| formula | symmetry | case | functional | remark | mean atomic volume [Å3/atom] | observed |
|---|---|---|---|---|---|---|
| Ir4CuPd5 | P2/m | - | PET-MAD-S 1.6 (machine-learned potential) | - | 14.3 | - |
| Ag2Te2S | C2/m | - | r²SCAN+SOC | - | 27.4 | - |
| Cu3GaS4 | I-42m | - | DFT (PBEsol) | - | 17.6 | - |
| BaPt2Cu4 | I4/mmm | - | HSE03 | - | 16.6 | - |
| Sc2PO | R-3m | - | optB88-vdW | - | 14.7 | - |
| ordered Ti3ZnAl1.5In0.5 | I4mm | - | r2SCAN meta-GGA | - | 16.2 | - |
| TiWAlC | P-3m1 | - | r2SCAN meta-GGA | - | 13.4 | - |
| TiPd7 | Fm-3m | - | r²SCAN+rVV10 | - | 14.8 | - |
| ordered Ge0.25Si0.75 | P-6m2 | - | rMS-RPBEl | - | 20.9 | - |
| ordered Sr0.5Ca0.5Fe2Ge2 | Cmmm | - | HSEsol | - | 18.1 | - |
| GaAlBAs3 | C2221 | - | DFT (PBEsol) | - | 19.2 | - |
| Ba2Sc2O5 | P4/mmm | 6 GPa | HSE06 hybrid DFT | - | 14.9 | - |
| NaLaTe2 | R-3m | - | r2SCAN meta-GGA | - | 34.9 | - |
| YAgSi | P-6m2 | - | DFT (PBEsol) | - | 19.6 | - |
| tetragonal MnN | - | -1.5% strain applied along the [110] axis | r2SCAN meta-GGA | - | 9.1 | - |
| HfCu5Al4 | P4/mmm | - | SevenNet-0 (machine-learned potential) | doubtful: it relaxed to a cell whose proportions differ from the given one's by over 8% | 14.1 | - |
| ordered Mn2In0.5Al0.5 | Cmmm | - | DFT (PBEsol) | - | 12.5 | - |
| VPd2 | Immm | -2.4% strain applied along the [001] axis | mBEEF | - | 13.8 | unstrained VPd2 (Immm): volume 14.18 Å³/atom (diffraction) |
| Ca2CuZn3 | R-3m | - | SG4 | - | 18.7 | - |
| TiFe3Al2 | P4/mmm | - | PET-OMat-S (machine-learned potential) | - | 12.3 | - |
| BaPtSn | P-6m2 | - | r2SCAN meta-GGA | - | 30.1 | - |
| In2AlN3 | P-3m1 | -1.6% isotropic strain within the (0001) plane | CHGNet 0.3.0 (machine-learned potential) | - | 11.3 | - |
| Sc3Zr | Pmm2 | - | SOGGA | - | 23.1 | - |
| Ru2CuAl3 | Cmmm | 5 GPa | HSE06 hybrid DFT | - | 12.7 | - |